Simulation summary

thallium iodide (TlI) in I4/mmm, +1% biaxial strain in the (001) plane by HSE06 -> calculated widest band gap in the vicinity of the Fermi level 2.937 eV, calculated energy of the lowest unoccupied state relative to the highest occupied state 2.937 eV [measured: unstrained TlI (Cmcm): band gap = 2.8 eV]
Ba2O6ScTa in P4/mmm, neutral O vacancy (next to 2 Sc), 30-atom host supercell by PBE (remark: doubtful: the moment doesn't fit the electron count, so bands are partly filled on this k-mesh) -> calculated widest band gap in the vicinity of the Fermi level 1.857 eV, calculated energy of the lowest unoccupied state relative to the highest occupied state 0.000 eV [measured: undoped Ba2O6ScTa (Fm-3m): band gap = 4.66 eV (powder, diffuse reflectance)]
ordered Ge1.5Si1.5N4 in R3, In substituting for Si, 1 of 6 replaced by AM05 -> calculated widest band gap in the vicinity of the Fermi level 2.384 eV, calculated energy of the lowest unoccupied state relative to the highest occupied state 0.000 eV
ScAl2N3 in Immm by LDA -> calculated widest band gap in the vicinity of the Fermi level 1.181 eV, calculated energy of the lowest unoccupied state relative to the highest occupied state 1.181 eV
GaAl4P5 in Cm, neutral Ga-on-P antisite (site 4 of 5), 30-atom cell by PBEsol -> calculated widest band gap in the vicinity of the Fermi level 0.451 eV, calculated energy of the lowest unoccupied state relative to the highest occupied state 0.000 eV
aluminum antimonide (AlSb) in P3m1 by HSE06 -> calculated widest band gap in the vicinity of the Fermi level 1.743 eV, calculated energy of the lowest unoccupied state relative to the highest occupied state 1.743 eV [measured: AlSb (zincblende, F-43m): band gap = 1.62 eV]
ordered Ge0.75Si0.25O2 in Cmmm by HSE06@PBE -> calculated widest band gap in the vicinity of the Fermi level 4.291 eV, calculated energy of the lowest unoccupied state relative to the highest occupied state 4.291 eV
AlGa3O6 in R3 by HSE06@PBE -> calculated widest band gap in the vicinity of the Fermi level 5.076 eV, calculated energy of the lowest unoccupied state relative to the highest occupied state 5.076 eV [measured: Al0.5Ga1.5O3 (alloy, monoclinic beta, C2/m): band gap = 5.15 eV (film, XPS energy loss onset)]